Rb3At2IBr3Cl3 in Cm, monoclinic was studied in PET-MAD-S 1.6+D3(BJ) (machine-learned potential), where its volume equals 35.5 Å³/atom.

Within r2SCAN, rubidium zinc fluoride (Rb2ZnF6) in Fm-3m, cubic is found to have a volume of 16.6 Å³/atom.

intermetallic TaNiCo4 in F-43m, cubic was studied in r2SCAN (remark: doubtful), where its volume equals 11.9 Å³/atom.

Within vdW-DF3-opt1, Sc2BaS2Se2 in Cccm, orthorhombic is found to have a volume of 29.0 Å³/atom.

Within PBEsol, Zr2N2Te in P63/mmc, hexagonal (+1% isotropic strain within the (0001) plane) is found to have a volume of 16.5 Å³/atom.

SrCa3Te2S2 in Cmmm was studied in PET-MAD-S 1.6 (machine-learned potential), where its volume equals 29.0 Å³/atom.

Within r2SCAN+SOC, Ca2AgGa in Fm-3m is found to have a volume of 24.6 Å³/atom.

ordered Hg0.25Mg0.75S0.25Te0.75 in P3m1, trigonal was studied in PBEsol, where its volume equals 30.7 Å³/atom.

Sr8RuIr3 in Pm-3m (+2% uniaxial strain along [111]) was studied in TM, where its volume equals 31.3 Å³/atom.

ordered Ti0.5Zr0.5Se2 in P-3m1, trigonal was studied in HSE06+D3(BJ), where its volume equals 22.0 Å³/atom. Experimentally, Ti0.5Zr0.5Se2 (P2/m) has a volume of 23.13 Å³/atom (diffraction).

magnesium titanium nitride (MgTiN2) in R-3m, rhombohedral (+2% isotropic strain within the (0001) plane) was studied in PET-OMAD-S (machine-learned potential), where its volume equals 10.0 Å³/atom.

w-BAs was studied in WC, where its volume equals 13.6 Å³/atom. As measured, BAs (F-43m) has a volume of 13.63 Å³/atom (diffraction).

Within r2SCAN, strontium lead oxide (Sr2PbO4) in Pbam, orthorhombic is found to have a volume of 15.7 Å³/atom. Measurements on Sr2PbO4 (Pbam) find a volume of 15.47 Å³/atom (diffraction).

Cd6SSe5 in P3m1, trigonal was studied in r2SCAN, where its volume equals 28.3 Å³/atom.

VGeP in I4mm, tetragonal was studied in HSE06, where its volume equals 13.1 Å³/atom.

AlCdSiN3 in P21, monoclinic was studied in PET-MAD-S 1.6 (machine-learned potential), where its volume equals 11.3 Å³/atom.

intermetallic YZn2Ga2 in I4/mmm, tetragonal (external pressure of 4.5 GPa) was studied in r2SCAN, where its volume equals 17.1 Å³/atom.

Within MS-B86bl, beta-TeO3 (-3% isotropic strain within the (11-20) plane) is found to have a volume of 11.5 Å³/atom. Experiment gives unstrained TeO3 (R-3c) a volume of 11.27 Å³/atom (diffraction).

Within MS2, GeNi3Si2 in P4mm, tetragonal is found to have a volume of 12.5 Å³/atom.

Within PBEsol+D3, MgGeN2 in R-3m, rhombohedral (-0.5% uniaxial strain parallel to [11-20]) is found to have a volume of 9.5 Å³/atom.

Bi2O2S in Pnnm, orthorhombic (+0.5% uniaxial strain parallel to [001]) was studied in PBEsol, where its volume equals 17.4 Å³/atom.

Lu2CoNi3 in R-3m was studied in r2SCAN+rVV10, where its volume equals 14.4 Å³/atom.

CdRbSbBr3Cl3 in P1, triclinic (-1.6% uniaxial strain parallel to [100]) was studied in PET-OMat-S+D3(BJ) (machine-learned potential), where its volume equals 33.2 Å³/atom.

HfTi2Zn in P4/mmm was studied in PBEsol, where its volume equals 17.1 Å³/atom.